Calculations on Sb_As in Li2Mg3As2S (P4/mmm, no. 123) (1 in 8) with DFT (PBE) yield a cell parameter a of 3.888 Å, a cell length c of 9.829 Å, a mean dopant–neighbour distance over the 9 closest atoms of 2.914 Å and a volume change per atom of 2.186 %.

With rev-vdW-DF2, we obtain for Sb_Se in Mo2S3Se (P-6m2, no. 187) (1 in 6) a cell parameter a of 3.193 Å, a cell length c of 25.31 Å, a mean dopant–neighbour distance over the 3 closest atoms of 2.802 Å and a volume change per atom of 0.845 %.

With DFT (PBE), we obtain for HfZrO4 (Pban) a cell parameter a of 5.102 Å, a unit cell dimension b of 5.246 Å, a cell length c of 5.103 Å, a density ρ of 8.114 g cm⁻³, a mean distance to the closest neighbouring atom of 2.070 Å and a mean Hf–neighbor distance (4 nearest neighbors) of 2.086 Å.

With DFT (PBE), we obtain for ZrTiN (Pmn21, no. 31) a cell parameter a of 3.176 Å, a unit cell dimension b of 5.202 Å, a cell length c of 5.201 Å, a density ρ of 5.916 g cm⁻³, a mean distance to the closest neighbouring atom of 2.152 Å and a minimum atomic pair distance r_min of 2.100 Å.

With DFT (PBEsol), we obtain for NbW2Mo2 (Fmm2) a cell parameter a of 3.159 Å, a unit cell dimension b of 4.472 Å, a cell length c of 22.39 Å, a density ρ of 13.70 g cm⁻³, a mean distance to the closest neighbouring atom of 2.713 Å and a minimum atomic pair distance r_min of 2.704 Å.

With r2SCAN meta-GGA, we obtain for N_O (site 3 of 4) in CuGaW2O8 (P2, no. 3) (12.5% N) a cell parameter a of 4.615 Å, a unit cell dimension b of 5.830 Å, a cell length c of 4.876 Å, a mean dopant–neighbour distance over the 3 closest atoms of 1.905 Å and a volume change per atom of 1.944 %.

Calculations on Ti_Zr in ZrWC (P3m1, no. 156) (1 in 9) with DFT (PBE) yield a cell parameter a of 3.127 Å, a cell length c of 5.056 Å, a mean dopant–neighbour distance over the 3 closest atoms of 2.179 Å and a volume change per atom of -1.348 %.

With DFT (PBE), we obtain for AuAl (P21/m, no. 11) a cell parameter a of 6.342 Å, a unit cell dimension b of 3.481 Å, a cell length c of 6.389 Å, a density ρ of 10.54 g cm⁻³, a mean distance to the closest neighbouring atom of 2.619 Å and a conventional unit cell angle β of 90.23 deg. In the lab, it shows a density of 10.7 g/cm³ (monoclinic B31).

With DFT (PBE), we obtain for cotunnite PbF2 a cell parameter a of 6.570 Å, a unit cell dimension b of 3.944 Å, a cell length c of 7.818 Å, a density ρ of 8.039 g cm⁻³, a mean distance to the closest neighbouring atom of 2.439 Å and a minimum atomic pair distance r_min of 2.414 Å. As measured, it has a = 6.44, b = 3.899, c = 7.651 Å (diffraction, on the paper's own axes) and a density of 8240 kg/m³, or 8.24 g/cm³ (orthorhombic, 298 K).

Calculations on Al_Ga in Co3GaSnS2 (R-3m, no. 166) (1 in 4) with DFT (PBEsol) yield a cell parameter a of 5.189 Å, a cell length c of 12.79 Å, a mean dopant–neighbour distance over the 6 closest atoms of 2.608 Å and a volume change per atom of -0.146 %.

Calculations on SnPtS2Te2 (Cm, no. 8) with DFT (PBEsol) yield a cell parameter a of 13.11 Å, a unit cell dimension b of 7.589 Å and a cell length c of 7.754 Å.

Calculations on As_Se (site 4 of 4) in TaWSe4 (P-3m1, no. 164) (1 in 24) with r2SCAN+D3(BJ) yield a cell parameter a of 3.376 Å, a cell length c of 25.93 Å, a mean dopant–neighbour distance over the 3 closest atoms of 2.553 Å and a volume change per atom of -0.063 %.

With DFT (PBEsol), we obtain for Cd_Sb in LaPtSb (F-43m, no. 216) (1 in 8) a cell parameter a of 6.771 Å, a mean dopant–neighbour distance over the 4 closest atoms of 3.013 Å and a volume change per atom of 0.291 %.

Calculations on Au_Cu in L11 NiCu (25% Au) with DFT (PBEsol) yield a cell parameter a of 2.537 Å, a cell length c of 12.49 Å, a mean dopant–neighbour distance over the 12 closest atoms of 2.541 Å and a volume change per atom of 7.692 %.

With r2SCAN meta-GGA, we obtain for a substitutional vanadium impurity at the Zr site in AlZr (P-6m2, no. 187) (1 in 18) a cell parameter a of 3.050 Å, a cell length c of 4.871 Å, a mean dopant–neighbour distance over the 12 closest atoms of 2.938 Å and a volume change per atom of -1.443 %.

With PBE+D3(BJ), we obtain for WMo3S4Se4 (P3m1, no. 156) a cell parameter a of 3.212 Å and a cell length c of 24.85 Å.

With DFT (PBEsol), we obtain for Co_Pt in FePtPdNi (Pmmm, no. 47) (12.5% Co) a cell parameter a of 3.611 Å, a unit cell dimension b of 3.761 Å, a cell length c of 3.799 Å, a mean dopant–neighbour distance over the 12 closest atoms of 2.582 Å and a volume change per atom of -1.156 %.

With r2SCAN meta-GGA, we obtain for Pb substituting for Sb in RhSb3 (Im-3) (8.33% Pb) a cell parameter a of 9.346 Å, a mean dopant–neighbour distance over the 4 closest atoms of 2.853 Å and a volume change per atom of 1.097 %.

With DFT (PBEsol), we obtain for Cu_Pt in ZrPtSi2 (Pmn21, no. 31) (1 in 8) a cell parameter a of 4.059 Å, a unit cell dimension b of 5.736 Å, a cell length c of 5.280 Å, a mean dopant–neighbour distance over the 7 closest atoms of 2.562 Å and a volume change per atom of -0.582 %.

With DFT (PBEsol), we obtain for Cd2HgS3 (P3m1, no. 156) a cell parameter a of 4.142 Å and a cell length c of 20.22 Å.

Calculations on a sheet of ScNbSe2Te2 with DFT (PBE) yield a cell parameter a of 3.670 Å, a unit cell dimension b of 6.592 Å and an out-of-plane distance between the outermost atoms of 3.768 Å.

Calculations on Pb substituting for Ga in Ti2GaC MAX phase (P63/mmc) (1 in 8) with DFT (PBEsol) yield a cell parameter a of 3.060 Å, a cell length c of 13.38 Å, a mean dopant–neighbour distance over the 12 closest atoms of 2.972 Å and a volume change per atom of 1.611 %.

With DFT (PBEsol), we obtain for Zr2Ag (I4/mmm, no. 139) a cell parameter a of 3.215 Å, a cell length c of 11.90 Å, a density ρ of 7.838 g cm⁻³, a mean distance to the closest neighbouring atom of 2.983 Å and a minimum atomic pair distance r_min of 2.983 Å. When Zr2Ag (I4/mmm) is measured, a = 3.246, c = 12.004 Å (X-ray powder diffraction).

With DFT (PBEsol), we obtain for MgHfO3 (R3c, no. 161) a cell parameter a of 5.250 Å and a cell length c of 14.14 Å.